DFT results

With B3LYP, we obtain for Sr2CdBi2 in Cmc21, no. 36 (on the lattice of Sr2MgBi2) a calculated energy gap of 0.8 eV. Calculations on C6H18Cr2N12 in R-3, no. 148 (+0.8% uniaxial strain along [1-100]) with r²SCAN+rVV10 yield a largest atomic spin magnetic moment of 2.697 μB, an E(ε) − E(0) of 0.051 meV atom⁻¹ and a uniaxial stress (+ tensile, − compressive) of 0.157 GPa. Calculations on BaAu5Zn in I-4m2, no. 119 with BLYP yield a V/N of 23 Å^3/atom. With r²SCAN+rVV10, we obtain for Ti2Se3Te in P3m1, no. 156 a density of 5.323 g cm⁻³, a mean nearest-neighbor separation of 2.607 Å, a unit-cell edge length a of 3.550 Å, a lattice parameter c of 13.16 Å and a mean bond length between the Ti site and its 6 nearest neighbours of 2.629 Å. Calculations on Nb2Ti3V4 in P-3m1, no. 164 with SevenNet-l3i5 (machine-learned potential) (remark: doubtful: it relaxed to a cell whose proportions differ from the given one's by over 8%) yield a heat of formation of 0.0 eV per atom. With MACE-MPA-0 (machine-learned potential), we obtain for Mg3Hg2Se5 in I-4m2, no. 119 (+0.75% biaxial strain in the (001) plane) an E(ε) − E(0) of 0.394 meV atom⁻¹ and an average in-plane stress (tensile positive) of 0.292 GPa. Calculations on MoNbSeTe3 in P3m1 with rVV10 yield a calculated energy gap of 0.0 eV. Calculations on Fe4Pt4Ni in I4/mmm with EAM (force field) yield a V/N of 12 Å^3/atom. Calculations on V4Co4Zn3Cu in I4mm, no. 107 (on the lattice of V4Ru4Zn3Cu) with DFT-r2SCAN (remark: doubtful) yield an electronic density of states near the Fermi level (within about 0.4 eV) of 0.686 states/eV per atom, a spin polarization near E_F of -6.88 % and a largest atomic spin magnetic moment of 1.335 μB. Calculations on Hf2NbMo3 in R-3m, no. 166 (+1% biaxial strain in the (0001) plane) with DFT-r2SCAN yield an electronic density of states near the Fermi level (within about 0.2 eV) of 0.562 states/eV per atom, an E(ε) − E(0) of 3.512 meV atom⁻¹ and an average in-plane stress (tensile positive) of 3.081 GPa. Calculations on HfO2 in Pca21, no. 29 (-1.5% uniaxial strain along [001]) with mBJ yield a calculated minimum direct band gap of 6.270 eV. Experiment gives unstrained HfO2 (monoclinic, P21/c) a smallest direct gap of 5.61 eV (powder, 300 K, diffuse reflectance). With OFR2, we obtain for Mn5Pt in P-62m a V/N of 11 Å^3/atom. With DFT-PBEsol, we obtain for alpha-NiS in P63/mmc (-1.5% biaxial strain in the (0001) plane) a V/N of 13 Å^3/atom. In experiments on unstrained NiS (P63/mmc), the volume is 13.60 Å³/atom (diffraction). With rev-vdW-DF2, we obtain for La2S2Se in R-3m, no. 166 (remark: without LO-TO splitting) a highest Γ-point phonon frequency of 235 cm^-1. Calculations on Hf8Ru3Zn in P4/mmm, no. 123 with DFT-r2SCAN yield a bulk modulus of 145 GPa. Calculations on Rh7Al in Fm-3m, no. 225 (-2.25% biaxial strain in the (001) plane) with BEEF-vdW yield a V/N of 14 Å^3/atom.